{"compound": "Mg3FeInN4", "space_group": "Pc", "method": "DFT-r2SCAN", "net moment [μB/atom]": 0.00}
{"compound": "As7Te7Cl6F", "space_group": "R3", "system": "(01-15) surface", "method": "r2SCAN+rVV10", "surface energy [J/m2]": 0.29}
{"compound": "α-SnSe", "method": "vdW-DF3-opt2", "volume [Å³/atom]": 26.8, "measured": "SnSe (Fm-3m): volume 27.27 Å³/atom (diffraction)"}
{"compound": "RbSrSb", "space_group": "P4/nmm", "method": "r2SCAN+rVV10", "shear modulus [GPa]": 8, "Young's modulus [GPa]": 20}
{"compound": "cubic PbZrO3(100)", "method": "DFT-r2SCAN", "remark": "perhaps lowered by a distortion", "surface energy [J/m2]": 1.00}
{"compound": "KSrTiOsO6", "space_group": "F-43m", "method": "r2SCAN+U", "energy of formation [eV/atom]": -2.50}
{"compound": "ZrTaV2Se6", "space_group": "P3", "method": "r2SCAN+rVV10", "volume [Å³/atom]": 20.9}
{"compound": "Cu2PF", "space_group": "C2/m", "method": "r2SCAN+rVV10", "net moment [μB/atom]": 0.00}
{"compound": "Y12Fe5Pb", "space_group": "Immm", "method": "DFT (LDA)", "bulk modulus [GPa]": 65}
{"compound": "rock-salt ThAs", "method": "r2SCAN+rVV10", "net moment [μB/atom]": 0.00}
{"compound": "ThZrNbSb", "space_group": "Cmcm", "method": "DFT-r2SCAN", "energy of formation [eV/atom]": -0.46}
{"compound": "B2 GdAl", "method": "DFT-r2SCAN", "net moment [μB/atom]": 0.00}
{"compound": "Ge", "space_group": "I-42d", "method": "DFT-HSE06", "calculated band gap [eV]": 0.00}
{"compound": "MgAuScSiS4", "space_group": "P2_1/c", "method": "r2SCAN+rVV10", "energy of formation [eV/atom]": -1.27}
{"compound": "Te2S3", "space_group": "P1", "method": "r2SCAN+rVV10", "density [g/cm³]": 3.93, "energy above competing phases [meV/atom]": 28, "cohesive energy [eV/atom]": 2.82}
{"compound": "Y2MoFe3", "space_group": "P6_3/mmc", "method": "DFT-PBEsol", "net moment [μB/atom]": 0.00}
{"compound": "FeRhBe2", "space_group": "Fm-3m", "system": "double counting: fixed, bands: pbesol, kelvin: 600", "method": "PBEsol+DMFT at 600 K with a fixed double counting, paramagnetic", "paramagnet's gap by DMFT [eV]": 0.0, "mass enhancement by DMFT": 2.91, "electronic heat capacity coefficient γ by DMFT, per formula unit [mJ/(mol K²)]": 40.5, "paramagnet's largest lasting local moment along one axis by DMFT [μB]": 1.64, "largest instantaneous local moment along one axis by DMFT [μB]": 2.15}
{"compound": "rock-salt NbC", "space_group": "Fm-3m", "method": "DFT-r2SCAN", "bulk modulus [GPa]": 313, "measured": "bulk modulus 281 GPa (powder, synchrotron X-ray diffraction in a diamond anvil cell to 38 GPa)"}
{"compound": "GaRuNbO6", "space_group": "P-1", "method": "DFT-r2SCAN", "density [g/cm³]": 6.16, "energy above competing phases [meV/atom]": 35, "cohesive energy [eV/atom]": 5.70}
{"compound": "CoGa6O", "space_group": "P-1", "method": "DFT-r2SCAN", "volume [Å³/atom]": 16.0}
{"compound": "InGeSb", "space_group": "P3", "method": "r2SCAN+rVV10", "energy above competing phases [meV/atom]": 67, "cohesive energy [eV/atom]": 3.23, "states at Fermi level [per eV per atom]": 0.10}
{"compound": "Z-phase CrNbN", "method": "DFT-PBEsol", "energy of formation [eV/atom]": -0.89}
{"compound": "HgIn2Te3I2", "space_group": "C2", "method": "DFT-HSE06", "calculated least direct gap [eV]": 1.85}
{"compound": "Zn3AlAs3", "space_group": "Cm", "system": "spin-unpolarized", "method": "r2SCAN+rVV10", "energy of formation [eV/atom]": -0.28}
{"compound": "Cs8In11I", "space_group": "R-3c", "method": "r2SCAN+rVV10", "net moment [μB/atom]": 0.00}
{"compound": "RhV2O5", "space_group": "C2/c", "method": "r2SCAN+U", "volume [Å³/atom]": 10.4}
{"compound": "Si4ON5H", "space_group": "Cm", "method": "r2SCAN+rVV10", "shear modulus [GPa]": 100, "Young's modulus [GPa]": 237}
{"compound": "GaV2O4", "space_group": "P2/c", "method": "r2SCAN+U+rVV10", "net moment [μB/atom]": 0.00}
{"compound": "RbOCN", "space_group": "Pbcm", "system": "(201) surface", "method": "r2SCAN+rVV10", "surface energy [J/m2]": 0.31}
{"compound": "Cu2Be2O5", "space_group": "P1", "method": "DFT-r2SCAN", "largest atomic moment [μB]": 0.62, "magnetisation [T]": 0.00, "lead of parallel spins over the best other order [meV per magnetic atom]": -69}
{"compound": "Lu4FeCo3C4", "space_group": "Pmmm", "method": "DFT-PBEsol", "energy of formation [eV/atom]": -0.35}
{"compound": "SrO", "space_group": "P4/nmm", "method": "DFT-r2SCAN", "volume [Å³/atom]": 16.7, "measured": "SrO (Fm-3m): volume 17.01 Å³/atom (diffraction)"}